Computed values

NaK$_{2}$RbI$_{4}$ [#10] by PBEsol => E$_{form}$ -1.56 eV per atom
HgSb$_{2}$Te$_{2}$Cl$_{2}$ [#12] by PBEsol+D3 (remark: doubtful: it includes the strain energy of another functional's geometry) => E$_{form}$ -0.36 eV per atom
Ni3Al [I4/mmm] by HSE06 => E$_{form}$ -0.35 eV per atom [experiment: Ni3Al (Pm-3m): formation enthalpy -162 kJ/mol (solution calorimetry)]
AlHg$_{2}$AgSe$_{3}$S [#8] by HSE06 => E$_{form}$ -0.54 eV per atom
SiGeO$_{4}$ [#88] by r2SCAN+D3(BJ) => E$_{form}$ -2.23 eV per atom
In$_{2}$YNaBr$_{6}$ [#146] by PBEsol => E$_{form}$ -1.43 eV per atom
InPd$_{6}$Sb [#187] by OFR2 (remark: doubtful: it includes the strain energy of another functional's geometry) => E$_{form}$ -0.41 eV per atom
ZnInTi$_{2}$ [#123] by RPA@r2SCAN => E$_{form}$ -0.20 eV per atom